First-principles data

As measured, BaH2 (Pnma) has a formation enthalpy of -42.7 kcal/mol (298 K). BaH2 (space group Pnma) was studied in PET-OMat (a learned potential that was trained on PBE), at its own relaxed structure and not DFT's, where its formation energy equals -0.5 eV/atom. Rb2CuVS4 (space group Fddd) was studied in revPBE+D3, where its formation energy equals -1.0 eV/atom. Experimentally, PbCl2 (Pnma) has a formation enthalpy of -360.7 kJ/mol (cotunnite, 298 K). cotunnite (PbCl2) (space group Pnma) was studied in DFT-PBEsol, where its formation energy equals -1.2 eV/atom. Within vdW-DF2, B2 TmZn is found to have a formation energy of -0.4 eV/atom. In experiments on FeAl (Pm-3m), the formation enthalpy is -50 kJ/mol, or -0.26 eV/atom (thermochemical measurement). FeAl (space group Pm-3m) was studied in DFT (r2SCAN), where its formation energy equals -0.2 eV/atom. K3SmGa3B12S12I (space group P6322) was studied in rVV10, where its formation energy equals -0.8 eV/atom. Experimentally, K2Hg(CN)4 (Fd-3m) has a formation enthalpy of -32.2 kJ/mol. Within vdW-DF3-opt2, spinel-type K2Hg(CN)4 is found to have a formation energy of 0.0 eV/atom. When BiCu3S3 (P212121) is measured, the formation enthalpy is -209.9 kJ/mol (298 K, EMF). Within DFT (r2SCAN), BiCu3S3 (space group P212121) is found to have a formation energy of -0.3 eV/atom. Eu3In2P4 (space group Pnnm) was studied in DFT-PBEsol, where its formation energy equals -0.9 eV/atom. In experiments on CrS (C2/c), the formation enthalpy is -155.65 kJ/mol (monoclinic, 298 K). CrS (space group C2/c) was studied in PBE+U, where its formation energy equals -0.8 eV/atom. As measured, YbS (Fm-3m) has a formation enthalpy of -97.9 kcal/mol (298 K). Within BLYP, rock-salt YbS (space group Fm-3m) is found to have a formation energy of -2.1 eV/atom. tetragonal Na3SbS4 was studied in vdW-DF3-opt2, where its formation energy equals -0.8 eV/atom. vacancy-ordered double perovskite Rb2SnBr6 (space group Fm-3m) was studied in DFT-PBE, where its formation energy equals -1.2 eV/atom. Within r2SCAN+rVV10, corrected for spin-orbit coupling, hexagonal perovskite Ba5Ta4O15 is found to have a formation energy of -3.4 eV/atom. Experimentally, MgMoO4 (C2/m) has a formation enthalpy of -1400.1 kJ/mol, or -2.4185 eV/atom (298 K). wolframite-type MgMoO4 (space group P2/c) was studied in r2SCAN+D4, where its formation energy equals -2.5 eV/atom. Within PBE+U, h-LuMnO3 (space group P63cm) is found to have a formation energy of -2.9 eV/atom. Ba3Bi2TeO9 (space group P-3c1) was studied in hybrid DFT (HSE06), where its formation energy equals -1.9 eV/atom. In experiments on WCl6 (R-3), the formation enthalpy is -593.7 kJ/mol (298.15 K). Within DFT-PBEsol, α-WCl6 is found to have a formation energy of -0.9 eV/atom. Within DFT-PBEsol, La3Si2 (space group P4/mbm) is found to have a formation energy of -0.7 eV/atom. Within HSE06+D3, Cs2In2(Te4O10)(TeO3)2 (space group P-1) is found to have a formation energy of -1.3 eV/atom. Within SCAN, ErVO4 (space group I41/amd) is found to have a formation energy of -3.3 eV/atom. ZnCr2Se4 (space group Fd-3m) was studied in OFR2, where its formation energy equals -0.7 eV/atom. Experiment gives LiCoO2 (R-3m) a formation enthalpy of -679.6 kJ/mol (powder, 300 K). HT-LiCoO2 was studied in DFT-PBEsol, where its formation energy equals -1.6 eV/atom. Within vdW-DF2, OsGe2 (space group C2/m) is found to have a formation energy of 0.1 eV/atom.